DFT (PBEsol) predicts that vacancy-ordered double perovskite cesium hexachlorostannate(IV) has a computed energy band gap of 2.60 eV. Experimentally, it has a band gap of 3.9 eV (vacancy-ordered double perovskite).
HSE06 hybrid DFT gives wurtzite InAs in P63mc (at 0.5 GPa) a computed energy band gap of 0.24 eV. Experiment gives InAs (wurtzite, P63mc) a band gap of 0.48 eV (nanostructure, 10 K, polarized photocurrent spectroscopy).
r2SCAN meta-GGA predicts that rhombohedral PbSnPBi in R3m has a computed energy band gap of 0.00 eV.
DFT (PBE) gives rhombohedral Cd$_{5}$Zn$_{2}$SSe$_{6}$ in R3m a computed energy band gap of 0.82 eV.
PBE+D3(BJ) gives Mo4S7Se in Pm (+2.25% uniaxial strain along [010]) a computed energy band gap of 0.73 eV.
DFT (PBEsol) gives trigonal WCoSi in P3$_{1}$12 a computed energy band gap of 0.00 eV.
HSE06@PBE gives β-NaFeO2-type zinc germanium dinitride (under biaxial strain of +2% in the (001) plane) a computed energy band gap of 2.78 eV. When unstrained ZnGeN2 (Pna21) is measured, the band gap is 3.2 eV (powder, diffuse reflectance at room temperature).
DFT (PBE) gives tetragonal Mn$_{2}$Fe$_{3}$PdNi$_{4}$ in P4mm (under uniaxial strain of +0.5% in the [110] direction) a computed energy band gap of 0.00 eV.